Computed values

At the DFT-LDA level, hexagonal HfNbN2 (P-6m2, #187) shows an elastic constant C13 of 178.0 GPa, an elastic constant C33 of 644.1 GPa, an elastic constant C44 of 164.4 GPa, a Poisson's ratio (Hill average) of 0.260, a longitudinal speed of sound in a polycrystal of 7.037 km/s and a transverse speed of sound in a polycrystal of 4.009 km/s.

According to GGA-PBE, cubic K (Fm-3m, #225) has a density of states within about 0.2 eV of the Fermi level of 0.649 states/eV per atom, a mean Fermi velocity of 9.013 10⁵ m/s, an elastic constant C11 of 4.28 GPa, an elastic constant C12 of 8.08 GPa, an elastic constant C44 of 5.00 GPa and a Drude plasma energy (mean over directions) of 4.739 eV. When K (bcc, Im-3m) is measured, the plasma energy is 3.72 eV (optical).

According to optB88-vdW, rhombohedral NiAl (R-3m, #166) has a density of states within about 0.2 eV of the Fermi level of 0.389 states/eV per atom and a mean Fermi velocity of 6.573 10⁵ m/s.

According to WC, WVC2 (P-6m2) has a density of states within about 0.2 eV of the Fermi level of 0.663 states/eV per atom and a mean Fermi velocity of 2.699 10⁵ m/s.

At the AM05 level, tetragonal ordered W0.75Mo0.25 (P4/mmm, #123) shows a volume of 15.7 Å³ per atom.

At the r²SCAN level, CsCl-type LiAg (Pm-3m) shows a volume of 15.5 Å³ per atom. Experiment gives it a volume of 15.90 Å³/atom (diffraction).

According to CHGNet 0.3.0 (machine-learned potential), hcp Ag (P63/mmc) (+3% uniaxial strain along [1-100]) has a volume of 18.1 Å³ per atom. Measurements on unstrained Ag (P63/mmc) find a volume of 17.81 Å³/atom (diffraction).

At the GW (G0W0@PBE) level, rhombohedral NaYS2 (R-3m, #166) shows a calculated smallest direct gap of 4.552 eV.